Compound, Symmetry, System, Method, Result, lab value
InGa2Al3As6, P3m1, +1.5% biaxial strain in the (0001) plane, HSE06, computed Eg^dir 1.188 eV; elastic strain energy 5.273 meV per atom; mean in-plane stress (negative in compression) 2.308 GPa, -
CaTiF6 (calcium hexafluorotitanate), "Fm-3m, no. 225", -, Hartree-Fock, computed Eg^dir 18.12 eV, -
NiAs-type magnesium telluride, "P6_3/mmc, no. 194", -, MVS, computed Eg^dir 3.555 eV, MgTe (F-43m): band gap 3.6 eV
Al6GaSb3As4, R3m, -, HISS+SOC, computed Eg^dir 0.771 eV, -
ZrPd2O6, P-31m, -, HLE17, computed Eg^dir 1.249 eV, -
Cu2SnS2Te, "Imm2, no. 44", pressurized to 12 GPa, HSE06, computed Eg^dir 1.318 eV, -
Pb3S4, "Pbam, no. 55", -, HSE06, computed Eg^dir 0.494 eV, -
Au2AsPO8, C2, "+3.6% uniaxial strain along [010], other dimensions held", mBJ, computed Eg^dir 2.910 eV, -
ordered In0.4Ga0.2Al0.4As, "R3m, no. 160", pressurized to 1 GPa, HSE06, computed Eg^dir 1.067 eV, -
YSeH, "P6_3/mmc, no. 194", -, DD-RSH-CAM, computed Eg^dir 2.815 eV, -
Na2CdCl4, Cmmm, -, PBEsol+D3(BJ), computed Eg^dir 3.942 eV, -
Sr2TaNO3, "Cmcm, no. 63", "biaxial ε∥ = -3.6%, (010) plane", HSE03, computed Eg^dir 1.585 eV, -
B6Sb5P, "P31m, no. 157", "+4.5% shear, axes [11-20] and [0001]", LDA, computed Eg^dir 1.103 eV, -
MgC2 (magnesium acetylide), "P4_2/mnm, no. 136", "biaxial ε∥ = -0.5%, (001) plane", PBEsol, computed Eg^dir 2.712 eV, -
SeS2, C2, +1.5% uniaxial strain along [010], r2SCAN+rVV10, computed Eg^dir 2.089 eV, -
ordered In0.5Ga0.25Al0.25P, "R3m, no. 160", -, PBE0+SOC, computed Eg^dir 2.422 eV, -